Crystal, Space group, System, Theory, Remark, Result, measured
Mn₃Si (trimanganese silicide), "Pmmn, No. 59", "(100) surface, 4.1 Å film", PBEsol+DMFT, -, calculated bandgap 0.00 eV, "bulk Mn3Si (Fm-3m): band gap 0 eV (a metal, no gap)"
(001) Cu₂HfSSe₂ surface, "C2/m, No. 12", 19.9 Å film, r2SCAN, -, γ_surf 0.41 J m⁻², -
Au₃Ag₂In₂ intermetallic, "P1̄, No. 2", "(001) surface, 13.2 Å film", WC, doubtful, DOS within ~0.2 eV of E_F 0.305 states/eV per atom, -
Ag₆P₂TeS₇, "Pm, No. 6", -, PBEsol+D3, doubtful, hole conductivity effective mass (directional harmonic mean) 0.809 m₀, -
Fe₂Pt₃ intermetallic, "Fdd2, No. 43", "(010) surface, 9.7 Å film", PBEsol, "doubtful: the cells may differ in a second way, such as a distortion that only some of them made, so their differences needn't come from the stated change", DOS within ~0.2 eV of E_F 0.957 states/eV per atom; degree of spin polarisation around E_F -43.92 %; maximum site-projected spin moment 3.183 Bohr magnetons, -
TaCoAl₅ intermetallic, "P4/mmm, No. 123", -, PBEsol+DMFT, -, maximum dynamically screened moment of a d shell in the paramagnetic state 0.076 Bohr magnetons; largest instantaneous d-shell magnetic moment 1.289 Bohr magnetons, -
Pb2CdSeTe2, Imm2, "(010) surface, 6.2 Å film", LDA, -, calculated bandgap 0.55 eV, -
Sr₃CaZn₂ intermetallic, -, "slab model of the (110) surface, about 8 Å thick", HSE06, -, DOS within ~0.2 eV of E_F 0.803 states/eV per atom, -
Cs2KRbTe4Se2, Cm, -, r2SCAN, -, electron effective mass m* 0.46 m₀, -
BaTiF₆ (barium fluorotitanate), "R3̄m, No. 166", "(112̄0) surface, 14.8 Å film", vdW-DF3-opt2, -, electron affinity (EA) 4.66 eV, -
Sn₄SbAs₂, "I4̄2m, No. 121", "indium replacing antimony, 1 in 5", PBEsol, -, DOS within ~0.4 eV of E_F 0.338 states/eV per atom, -
SnHfSi₂O₇, "C2, No. 5", "boron replacing silicon, 16.7% B", r2SCAN0, -, calculated energy gap between occupied and unoccupied states 2.618 eV; net spin magnetic moment per cell 1 Bohr magnetons; maximum site-projected spin moment 0.238 Bohr magnetons, -
CsCuO (cesium copper oxide), "I4/mmm, No. 139", -, HSE06, -, calculated bandgap 2.48 eV, -
CaZrV₂O₈ (calcium zirconium vanadium oxide), "I4̄m2, No. 119", "(100) surface, 10.5 Å film", HISS+SOC, -, calculated minimum direct band gap 4.872 eV, -
Hf2CuNi5, Pmm2, -, HSE06, -, DOS within ~0.4 eV of E_F 0.362 states/eV per atom, -
Ti₂RuRh intermetallic, "Fm3̄m, No. 225", -, vdW-DF3-opt1, -, DOS within ~0.2 eV of E_F 0.949 states/eV per atom; mean Fermi speed 3.196 10⁵ m/s, -